C4H14B5NO11 (P-1): theory against experiment

### Volume
| source | value | notes |
|---|---|---|
| lab | 9.13 Å³/atom | 120 K, diffraction |
| r2SCAN+rVV10 | 8.74 Å³/atom | calculated |